We ran GLLB-SC on MgO (Fm-3m) and found that its m_e* is 0.41 m0. We ran PBEsol on NaMgAs (P4/nmm) (biaxial ε_∥ = -1%, (001) plane) and found that its m_e* is 0.11 m0. When GaBNP (P3m1) (+1.2% biaxial strain in the (0001) plane) is calculated with AM05, the m_e* is 0.24 m0. We ran PBEsol on HfNiGe (F-43m) and found that its m_e* is 0.60 m0. We ran PBEsol on wurtzite CdSe (P63mc) (at 2 GPa) and found that its m_e* is 0.06 m0. Measurements on CdSe (P63mc) at ambient pressure find an electron mass of 0.13 m_e (mean value). We ran r2SCAN+rVV10 on NaTlSe₂ (R-3m) and found that its m_e* is 0.32 m0. We ran PBEsol on wurtzite ZnS (biaxial ε_∥ = -3%, (0001) plane) and found that its m_e* is 0.18 m0. As measured, unstrained ZnS (P63mc) has an electron mass of 0.28 m_e (experimental value quoted from Madelung's 1992 compilation). When zinc-blende BP (F-43m) (uniaxial strain ε = +0.8% along [001]) is calculated with r2SCAN, the m_e* is 0.30 m0. Experimentally, unstrained BP (zincblende, F-43m) has an electron mass of 0.67 m_e (300 K). We ran PBEsol on Nb4Fe3RuSb4 (P-43m) and found that its m_e* is 0.30 m0. We ran LDA on InAlP2 (P-4m2) and found that its m_e* is 0.20 m0. We ran PBEsol on ScAlN2 (R-3m) (+0.8% biaxial strain in the (0001) plane) and found that its m_e* is 0.35 m0. When ordered Cd₀.₅Zn₀.₅S (P-4m2) is calculated with PBE, the m_e* is 0.14 m0. When Zr2N2S (P-3m1) (+1% biaxial strain in the (0001) plane) is calculated with PBEsol, the m_e* is 0.44 m0. We ran LAK on rutile MgF₂ (P4₂/mnm) (+2% strain along [001], no Poisson relaxation) and found that its m_e* is 0.52 m0. We ran PBE on antifluorite Na₂O and found that its m_e* is 0.32 m0. When zinc-blende Si₀.₅Ge₀.₅ (biaxial ε_∥ = +0.5%, (001) plane) is calculated with GLLB-SC, the m_e* is 0.28 m0.